Simulation summary

| Crystal | Symmetry | Method | Result | observed |
|---|---|---|---|---|
| Os₂ThB₂ | Fddd | r²SCAN | average interband contribution to Im(ε) in the 800–2500 nm range 19 | - |
| CuAgPO₄ | I4̄ | r2SCAN+U | shortest P–O distance 1.55 Å; shortest Cu–O distance 1.95 Å; shortest Ag–O distance 2.37 Å | - |
| Cu₆Ni₆La | Immm | r²SCAN | mean Bader basin volume V_Bader of La 18.8 Å3; mean Bader basin volume V_Bader of Ni 12.1 Å3; mean Bader basin volume V_Bader of Cu 12.1 Å3 | - |
| PtK₂H₄ | P4₂/mnm | HSE06 | calculated lowest direct bandgap 4.45 eV; calculated energy gap including spin-orbit interaction 4.15 eV; calculated direct gap E_g,dir with spin-orbit coupling included 4.16 eV | - |
| ZnIrNi | I4mm | r²SCAN | E_f -0.09 eV atom⁻¹ | - |
| RhCr₂RbO₈ | C2/m | r²SCAN | r²SCAN energy gap without spin-orbit interaction 0.95 eV | - |
| La4AsS3 | I4/mmm | r2SCAN+rVV10 | volume per atom 26.3 Å³/atom | - |
| IrRh₄Mg₅ | P4/mmm | r²SCAN | L* 78; redness (a*) 2; CIELAB b* 3; chroma in the CIE L*a*b* colour space 4 | - |
| Pd₂BaAs₂ | P2₁/m | r²SCAN | interband contribution to ε_2 at 0.5 eV 51; interband contribution to ε_2 at 0.75 eV 37; interband contribution to ε_2 at 1 eV 30; interband contribution to ε_2 at 1.25 eV 23; interband contribution to ε_2 at 1.5 eV 13; interband contribution to ε_2 at 2 eV 7.4 | - |
| Rh₉Y₃Si₂Sb₃ | P6̄2m | r²SCAN | reflectance at 450 nm 47 %; reflectance at 550 nm 51 %; reflectance at 633 nm 53 %; reflectance at 650 nm 53 % | - |
| BiGaSbO6 | P-31c | HSE06 | calculated energy band gap 0.00 eV | - |
| InPbAg₂Cl₈ | P2/m | r2SCAN+rVV10 | E_f -1.06 eV atom⁻¹ | - |
| ordered Y₂CSe₀.₅S₀.₅ | P6̄m2 | r²SCAN | volume per atom 19.8 Å³/atom | - |
| Ba2Ir2ZnSn3 | Cm | r²SCAN | reflectance at 450 nm 39 %; reflectance at 550 nm 40 %; reflectance at 633 nm 46 %; reflectance at 650 nm 48 % | - |
| Ir₅Sr₂Ge₄ | Fmmm | r²SCAN | abs(C_Q) for Ge 45.0 MHz; maximum germanium nuclear quadrupole resonance (NQR) frequency 6.98 MHz | - |
| RhAsS4 | C2/m | r2SCAN+rVV10 | in-plane effective electron mass m*_e,∥ 0.40 m₀; density of states effective mass for electrons 0.78 m₀; effective density of states in the conduction band at 300 K 1.7e+19 per cm³; energy of the next conduction band above the lowest one 1.21 eV; hole mass 1.4 m₀; in-plane effective mass of holes 1.3 m₀ | - |
| BiBa₇Sb₂O₂ | I4/mmm | r2SCAN+rVV10 | total DOS at the Fermi energy calculated with SOC 0.38 per eV per atom | - |
| Ga₃IrY₃Ge₂ | P6̄2m | r²SCAN | mean Bader basin volume V_Bader of Y 15.6 Å3; mean Bader basin volume V_Bader of Ir 25.0 Å3; mean Bader basin volume V_Bader of Ga 17.2 Å3; mean Bader basin volume V_Bader of Ge 26.5 Å3 | - |
| C₈H₅BrO₃ | P2₁/c | HSE06 | calculated lowest direct bandgap 3.10 eV; calculated energy gap including spin-orbit interaction 3.09 eV | - |
| Al₂NiLu | Cmcm | r²SCAN | L* 79; redness (a*) 3; CIELAB b* 0.00; chroma in the CIE L*a*b* colour space 3 | - |
| UCuSn | P63/mmc | r²SCAN | calculated energy gap including spin-orbit interaction 0.00 eV | band gap = 0 eV (CaIn2 type, a metal, no gap) |
| Bi3TeBr7 | P3m1 | r2SCAN+rVV10 | mean Bader basin volume V_Bader of Bi 23.2 Å3; mean Bader basin volume V_Bader of Te 42.1 Å3; mean Bader basin volume V_Bader of Br 39.0 Å3 | - |
| bcc Dy | - | r²SCAN | volume per atom 32.0 Å³/atom | Dy (P63/mmc): volume = 31.52 Å³/atom (diffraction) |
| Er₂(C₂O₄)(HPO₃)₂·4H₂O | P1̄ | r2SCAN shifted to the HSE06 gap | refractive index n (λ → ∞) 1.60; high-frequency relative permittivity 2.56; RI at 589 nm 1.61; optical birefringence (λ → ∞) 0.104; birefringence Δn at 589 nm 0.111; Abbe number 64 | - |